DFT results

With DFT-PBEsol, we obtain for calcium acetylide in I4/mmm (pressurized to 15 GPa) (remark: without LO-TO splitting) a highest zone-center phonon of 1895 cm-1. In the lab, CaC2 (I4/mmm) at ambient pressure shows a highest zone-centre phonon of 1860 cm⁻¹ (powder). With DFT-PBEsol, we obtain for SrMoSe4 in I4_1/a a volume of 28.6 Å³/atom. With PET-OMAD-S (machine-learned potential), we obtain for NbW3 in Pm-3m (remark: without LO-TO splitting) a highest zone-center phonon of 238 cm-1. With PBE0, we obtain for 2H-CuScO2 in P63/mmc a calculated band gap of 4.39 eV. Measurements on CuScO2 (phase not stated) find an optical gap of 3.3 eV. With DFT-PBEsol, we obtain for beta-magnesium silicide (-1.6% isotropic strain within the (001) plane) a volume of 20.5 Å³/atom. Experiment gives unstrained Mg2Si (Fm-3m) a volume of 21.34 Å³/atom (diffraction). Calculations on hexagonal lanthanum(III) chloride with DFT-PBEsol yield a shear modulus (Hill average) of 18.99 GPa, a Young's modulus (Hill average) of 48.51 GPa, an elastic constant C11 of 50.55 GPa, an elastic constant C12 of 20.35 GPa and an elastic constant C13 of 30.82 GPa. Calculations on strontium subnitride in R-3m with DFT-PBEsol yield a volume of 28.7 Å³/atom. Calculations on Nb2RuCu in I4/mmm with DFT-PBEsol yield an elastic constant C13 of 181.6 GPa, an elastic constant C33 of 328.3 GPa, an elastic constant C44 of 106.3 GPa, a Drude plasma energy (mean over directions) of 5.759 eV, a Drude plasma energy (in the basal plane) of 5.898 eV and a Drude plasma energy (along c) of 5.470 eV. With PET-MAD-S 1.6 (machine-learned potential), we obtain for W2GeSi in P-6m2 a shear modulus (Hill average) of 142.3 GPa, a Young's modulus (Hill average) of 350.6 GPa, an elastic constant C11 of 323.6 GPa, an elastic constant C12 of 131.2 GPa, an elastic constant C13 of 152.7 GPa and an elastic constant C33 of 478.5 GPa. With DFT-r2SCAN, we obtain for ordered Ga0.25Al0.75As in P-43m an electron effective mass of 0.16 m_e. With PET-OMAD-S+D3(BJ) (machine-learned potential), we obtain for zincblende beryllium selenide in F-43m (uniaxial strain ∥ [111]: -1.5%) a mean lattice thermal conductivity at 300 K of 122.5 W/(m K), a lattice thermal conductivity across the c axis at 300 K of 122.0 W/(m K), a lattice thermal conductivity along the c axis at 300 K of 123.7 W/(m K) and a mean lattice thermal conductivity at 300 K with a single isotope of each element of 260.4 W/(m K). With revPBE, we obtain for NbWC in Pmn21 a density of states within about 0.2 eV of the Fermi level of 0.438 states/eV per atom. With PBE0@PBE, we obtain for ordered Mg0.5Cd0.5Se in R-3m a calculated band gap of 2.09 eV. Calculations on B4P3N in Cm with DFT-PBEsol yield a calculated band gap of 0.28 eV. Calculations on CsCl-type IrGa with DFT-PBEsol (remark: without LO-TO splitting) yield a highest zone-center phonon of 179 cm-1. With DFT-PBEsol, we obtain for ZrPtGe in F-43m (at 6 GPa) a calculated band gap of 1.31 eV.